Computed values

* stannite CuMn2InSe4: HSE06 unit cell dimension a 5.866 Å, unit cell dimension c 11.78 Å, theoretical density 4.950 g/cm³, mean nearest-neighbour (NN) spacing 2.504 Å, shortest bond length from Mn to its first coordination sphere 2.555 Å, longest Mn–neighbour distance in the first coordination sphere 2.555 Å [expt.: a = 5.811, c = 11.574 Å (powder X-ray diffraction)]
* CsCuC2 (P4_2/mmc), +0.75% uniaxial strain along [110]: r2SCAN unit cell dimension a 4.907 Å, unit cell dimension c 9.300 Å, theoretical density 3.270 g/cm³, mean nearest-neighbour (NN) spacing 1.939 Å, shortest bond length from Cs to its first coordination sphere 3.432 Å, longest Cs–neighbour distance in the first coordination sphere 3.443 Å [expt.: unstrained CsCuC2 (P42/mmc): a = 4.941 Å (X-ray powder diffraction)]